formula	space group	experimental value	theory	result
WMoRu<sub>5</sub>Ir	#38	-	r2SCAN	density ρ 14.43 g/cm^3; mean nearest-neighbour (NN) spacing 2.677 Å; cell parameter a 4.339 Å; b 5.474 Å; c-axis lattice parameter 9.473 Å; average nearest-neighbor distance at the 12-coordinate Ir site 2.714 Å
Ti2Nb	I4/mmm	-	r2SCAN	density ρ 6.009 g/cm^3; mean nearest-neighbour (NN) spacing 2.816 Å; cell parameter a 3.434 Å; c-axis lattice parameter 8.841 Å; average nearest-neighbor distance at the 8-coordinate Ti site 2.849 Å
RbNCO	#160	-	HSE06	density ρ 2.255 g/cm^3; mean nearest-neighbour (NN) spacing 1.642 Å; cell parameter a 4.457 Å; c-axis lattice parameter 16.38 Å; average nearest-neighbor distance at the 6-coordinate Rb site 2.992 Å
ordered Mg<sub>0.5</sub>Hg<sub>0.5</sub>Te	#12	-	PBEsol	density ρ 6.931 g/cm^3; mean nearest-neighbour (NN) spacing 2.752 Å; b 4.230 Å; conventional unit cell angle β 100.5 degrees; average nearest-neighbor distance at the 4-coordinate Te site 2.901 Å
CsRbZn<sub>2</sub>P<sub>2</sub>	#164	-	r2SCAN	density ρ 4.175 g/cm^3; mean nearest-neighbour (NN) spacing 2.801 Å; cell parameter a 4.090 Å; c-axis lattice parameter 11.29 Å; average nearest-neighbor distance at the 12-coordinate Rb site 3.601 Å
Ti<sub>6</sub>AlSb<sub>2</sub>	#189	-	r2SCAN	density ρ 5.616 g/cm^3; mean nearest-neighbour (NN) spacing 2.676 Å; cell parameter a 7.091 Å; c-axis lattice parameter 3.787 Å; average nearest-neighbor distance at the 9-coordinate Al site 2.626 Å
Ta<sub>2</sub>V<sub>2</sub>WRu	#99	-	r2SCAN	density ρ 13.59 g/cm^3; mean nearest-neighbour (NN) spacing 2.674 Å; average distance d<sub>avg</sub> from Ta to the 14 nearest atoms 2.895 Å; average distance d<sub>avg</sub> from V to the 14 nearest atoms 2.879 Å
Ge3As4	Fd-3m	-	r2SCAN	density ρ 5.523 g/cm^3; mean nearest-neighbour (NN) spacing 2.520 Å; cell parameter a 10.76 Å; average distance d<sub>avg</sub> from Ge to the 4 nearest atoms 2.563 Å
Ca<sub>2</sub>SiAl	#63	-	r2SCAN	density ρ 2.414 g/cm^3; mean nearest-neighbour (NN) spacing 2.889 Å; cell parameter a 9.001 Å; b 7.628 Å; c-axis lattice parameter 5.418 Å; average nearest-neighbor distance at the 2-coordinate Si site 2.695 Å
Hf<sub>2</sub>Ti<sub>2</sub>N<sub>3</sub>	#139	-	r2SCAN	density ρ 9.664 g/cm^3; mean nearest-neighbour (NN) spacing 2.138 Å; cell parameter a 4.428 Å; c-axis lattice parameter 8.670 Å; average nearest-neighbor distance at the 4-coordinate Ti site 2.191 Å
Bi2O2Se	I4/mmm	a = 3.88, c = 12.16 Å (tetragonal layered)	PBEsol	density ρ 9.636 g/cm^3; mean nearest-neighbour (NN) spacing 2.503 Å; cell parameter a 3.874 Å; c-axis lattice parameter 12.15 Å; average nearest-neighbor distance at the 20-coordinate Se site 3.521 Å
MoCoAl<sub>5</sub>	#123	-	r2SCAN	density ρ 4.646 g/cm^3; mean nearest-neighbour (NN) spacing 2.504 Å; cell parameter a 4.052 Å; c-axis lattice parameter 6.308 Å; average nearest-neighbor distance at the 12-coordinate Mo site 2.787 Å